Calculations on Ir₂Si in P6₃/mmc, hexagonal (at 5 GPa) with DFT (PBEsol) yield a lowest optical phonon at the zone centre (negative if imaginary) of -138.8 cm⁻¹.
In experiments on Al (Fm-3m), the C44 is 28.5 GPa (cubic, single crystal, 298 K). Calculations on Al in Fm-3m with DFT (PBEsol) yield an elastic constant C44 of 34.40 GPa.
With PBE0@PBE, we obtain for AlInO₃ in Cm, monoclinic (+2% biaxial strain in the (010) plane) a computed band gap of 3.9 eV.
With r2SCAN meta-GGA, we obtain for Cs₂Se in Fdd2, orthorhombic a volume of 48 Å³/atom.
Calculations on W3ReS4Se4 in P3m1 with PET-OMAD-S (machine-learned potential) (remark: doubtful: it includes the strain energy of another functional's geometry) yield a formation energy of -0.6 eV/atom.
Calculations on Pb4S2SeTe in Pm (+2.25% biaxial strain in the (100) plane) with DFT (PBE) (remark: doubtful: the gap is so narrow that the bands may be inverted) yield a mean electron effective mass of 0.40 m_e.
Measurements on FeS (P-62c) find a volume of 15.08 Å³/atom (294 K, diffraction). Calculations on FeS in I4̄m2, tetragonal with DFT-LDA (remark: doubtful: the cells may be in different spin or electronic states, so their differences needn't come from the stated change) yield a volume of 14 Å³/atom.
With DFT-LDA, we obtain for B₂NP in R3m, rhombohedral (+1% biaxial strain in the (0001) plane) an energy relative to the unstrained cell of 2.765 meV/atom and a mean in-plane stress, positive in tension of 5.280 GPa.